Formula; Symmetry; Case; Functional; Result; measured
Ba5Ge3; I4/mcm; -; DFT-r2SCAN; computed E_gap 0.0 eV; -
NaO4Pd2; Pm; -; PBEsol, from the elastic constants; "polycrystalline longitudinal sound velocity 4.49 km/s; polycrystalline transverse sound velocity 2.47 km/s; Debye characteristic temperature from elastic data 313 K"; -
Fe7Sn; Im-3m; -; DFT-r2SCAN; "maximum local magnetic moment 2.85 Bohr magnetons; saturation magnetic polarisation J_s 2.08 T; magnitude of the spin polarisation of the Fermi-level density of states 21 %; magnetic energy difference ΔE = E_other − E_FM (lowest-energy other order) 171 meV per magnetic atom"; -
Li2MoNF5; P1; -; DFT-r2SCAN; computed E_gap 1.1 eV; -
Ac4Bi4CsLaS2; P-3m1; -; DFT-HSE06; computed E_gap 0.2 eV; -
CdMg2P2; P3m1; -; DFT-PBE; cell volume per atom 20 Å³ per atom; -
Ca2BeF6; C2; -; r²SCAN+rVV10; formation energy -4.0 eV/atom; -
Al7Ca2Sr5; R-3m; -; DFT-r2SCAN; "density 2.89 g/cm3; decomposition energy (negative if stable) 45 meV/atom; E_coh 2.96 eV/atom; total density of states (TDOS) at E_F 0.65 per eV per atom"; -
LaPtP; P63/mmc; compare: elements; BEEF-vdW; "E_f (BEEF-vdW) -1.382 eV/atom; σ(ΔE_f) over the BEEF-vdW ensemble 0.121 eV/atom"; -
Ni(OH)2; P-3m1; -; r²SCAN+rVV10; "density 4.11 g/cm3; decomposition energy (negative if stable) 7 meV/atom; E_coh 4.18 eV/atom"; density = 3.94 g/cm³ (X-ray)
Cd3Zr; Pm-3m; -; DFT-r2SCAN; K_0 86 GPa; -
potassium tetrafluoropalladate(II); P4/mmm; -; DFT-HSE06; computed E_gap 3.5 eV; -
MnFeB; P4/mbm; -; DFT-r2SCAN; cell volume per atom 10 Å³ per atom; -
B2FeH2O5; Cm; -; r²SCAN+U; net magnetization 0.0 Bohr magnetons per atom; -
Fe3MnNiO8V; P-1; -; r²SCAN+U; cell volume per atom 11 Å³ per atom; -
Ag2CaO4Zr; C2/m; -; DFT-PBE; formation energy -2.1 eV/atom; -
PbSe; P4/m; -; DFT-HSE06; computed direct band gap 0.52 eV; PbSe (rocksalt, Fm-3m): smallest direct gap = 0.29 eV (300 K)
IrKNaO4; C2/c; -; r²SCAN+rVV10; formation energy -1.3 eV/atom; -
Fe8Sb; R-3; -; DFT-r2SCAN; "density 8.31 g/cm3; decomposition energy (negative if stable) 19 meV/atom; E_coh 4.41 eV/atom; total density of states (TDOS) at E_F 0.50 per eV per atom"; -
Cl6TeTl2; Fm-3m; -; r²SCAN+rVV10; cell volume per atom 28 Å³ per atom; volume = 28.68 Å³/atom (diffraction)
BaF6HgPb; P3m1; -; DFT-r2SCAN; computed E_gap 2.6 eV; -
orthorhombic cobalt ditelluride; Pnnm; -; r²SCAN+rVV10; cell volume per atom 22 Å³ per atom; volume = 21.60 Å³/atom (diffraction)
Ag3F2; I4/mmm; -; r²SCAN, harmonic; "r2SCAN-calculated lowest optical vibrational frequency at Γ (minus sign for imaginary modes) -37 1/cm; highest optical phonon frequency at the Gamma point calculated with r2SCAN without LO/TO splitting 328 1/cm; lowest cell-doubling phonon frequency (r2SCAN, negative if imaginary) -36 1/cm; phonon ω_min (r2SCAN, negative if imaginary, else 0) -37 1/cm; highest phonon frequency calculated with r2SCAN 369 1/cm"; -
germanous chloride; Pnma; -; rev-vdW-DF2; net magnetization 0.0 Bohr magnetons per atom; -